Computed values

compound	symmetry	case	functional	result	expt.
strontium nitrate (Sr(NO3)2)	Pa-3, #205	-	vdW-DF3-opt2	isotropic shear modulus 14.0 GPa; isotropic Young's modulus 37.5 GPa; isotropic Poisson's ratio 0.334; elastic constant C11 48.5 GPa; elastic constant C12 32.1 GPa; elastic constant C13 32.1 GPa	shear modulus = 13.8 GPa (298 K, Hill average of single-crystal elastic constants), Young's modulus = 30.9 GPa (293 K, Hill average of single-crystal elastic constants), Poisson's ratio = 0.302 (298 K, Hill average of single-crystal elastic constants), C11 = 42.55 GPa (293 K, ultrasonic), C12 = 29.21 GPa (293 K, ultrasonic)
antifluorite diberyllium boride	-	-	r2SCAN+D3	bulk modulus 152 GPa	bulk modulus = 152 GPa (ceramic, contains BeO and BeB2 impurities, some porosity)
calcium metagermanate perovskite	Pnma, #62	-	MS2	isotropic shear modulus 110 GPa; isotropic Young's modulus 276 GPa; isotropic Poisson's ratio 0.256; elastic constant C11 320 GPa; elastic constant C12 120 GPa; elastic constant C13 107 GPa	shear modulus = 109 GPa (perovskite, isotropic aggregate)
C54 TiSi2	Fddd	-	BLYP	formation energy -0.24 eV per atom	formation enthalpy = -171 kJ/mol (solute-solvent drop calorimetry)
lutetium nickel borocarbide (LuNi2B2C)	I4/mmm, #139	-	BEEF-vdW	volume 10.7 Å³ per atom	-
L21 InPd2Ti	-	-	GGA-PBEsol	net magnetic moment 0.00 μB per atom	-
NbFeSb	F-43m	-	AM05	bulk modulus 184 GPa	-
antifluorite magnesium silicide	-	on the r2SCAN structure	RPA	cohesive energy 2.62 eV per atom	-